| crystal | space group | case | theory | remark | result | expt. |
|---|---|---|---|---|---|---|
| Sr4ZnCdBi4 | Cm, no. 8 | (001) plane strained biaxially by +2.4% | HSE06 hybrid DFT | - | theoretical direct band gap 0.368 eV | - |
| Al2PSb | R3m | - | revM06 | - | theoretical direct band gap 2.329 eV | - |
| Ba2TcH7 | Cm, no. 8 | +2.25% [001]/[010] shear strain | B1WC | - | theoretical direct band gap 2.876 eV; strain-induced change in total energy 0.203 meV per atom; τ 0.198 GPa | - |
| Tl2Se5 | I4/m, no. 87 | - | MS2 | - | theoretical direct band gap 1.202 eV | - |
| Rb2AuBr | R-3m | on the lattice of Rb2AuCl | DD-RSH-CAM | - | theoretical direct band gap 4.449 eV | - |
| In4AlPAs4 | R3m, no. 160 | uniaxially strained by -3% along [11-20] | HSE06 hybrid DFT | - | theoretical direct band gap 0.819 eV; strain-induced change in total energy 7.108 meV per atom; uniaxial stress (tension positive) -2.859 GPa | - |
| AlBP2 | R3m, no. 160 | at a pressure of 6 GPa | PBE0 | - | theoretical direct band gap 3.215 eV | - |
| Sc3InAl2N6 | P-3m1 | - | HSE06 hybrid DFT | - | theoretical direct band gap 3.300 eV | - |
| Cu2InGaTe4 | I-4, no. 82 | - | DFT (PBEsol) | - | theoretical direct band gap 0.202 eV | Cu2InGaTe4 (alloy, I-42d): band gap = 1.27 eV (film, optical absorption) |
| ordered AuBr0.5I0.5 | P-421m, no. 113 | at a pressure of 1 GPa | LDA (VWN) | - | theoretical direct band gap 1.297 eV | - |
| PbHg2ZnTe4 | P3m1 | - | r2SCAN+SOC | doubtful: the gap is so narrow that the bands may be crossed or inverted | theoretical direct band gap 0.101 eV | - |
| 4H-SiC | - | (10-10) plane strained biaxially by -1% | HSE06 hybrid DFT | - | theoretical direct band gap 4.379 eV | unstrained SiC (3C, F-43m): smallest direct gap = 6.0 eV (298 K) |